DFT results

With G0W0 with the Bethe-Salpeter equation (from r2SCAN), we obtain for PbBiO₂Br in I4mm, No. 107 (remark: estimated for the indirect exciton, with the direct one at 3.06 eV) a calculated E_g^opt (G0W0+BSE) of 2.90 eV. When PbBiO2Br (alloy, I4/mmm) is measured, the band gap is 2.47 eV (optical absorption edge).

Calculations on SnP₂O₇ in R3̄, No. 148 with G0W0 with the Bethe-Salpeter equation (from r2SCAN) (remark: estimated for the indirect exciton, with the direct one at 7.21 eV) yield a calculated E_g^opt (G0W0+BSE) of 6.90 eV.